Simulation summary

With r²SCAN+U, we obtain for rhombohedral FeSbF6 in R-3 a volume per atom of 14.9 Å³ per atom.

With DFT-r2SCAN, we obtain for Li9BeGe2 in P6/mmm a volume per atom of 14.6 Å³ per atom.

Calculations on orthorhombic KGdZnS3 in Cmcm with DFT-PBE yield a volume per atom of 25.8 Å³ per atom.

Calculations on TaON in I41md with DFT-r2SCAN yield a volume per atom of 13.1 Å³ per atom. Measurements on TaON (P21/c) find a volume of 10.66 Å³/atom (diffraction).

Calculations on monoclinic Co3Fe3O8 in Cm with DFT-r2SCAN yield a volume per atom of 10.1 Å³ per atom.

Calculations on rhombohedral FeAlO3 in R3c with r²SCAN+U yield a volume per atom of 9.3 Å³ per atom. Experimentally, FeAlO3 (Pna21) has a volume of 9.85 Å³/atom (298 K, diffraction).

Calculations on rhombohedral Cs2CaZr2F12 in R-3m with DFT-r2SCAN yield a volume per atom of 19.7 Å³ per atom.

Calculations on monoclinic CuHS in P21/m with DFT-r2SCAN yield a volume per atom of 16.9 Å³ per atom.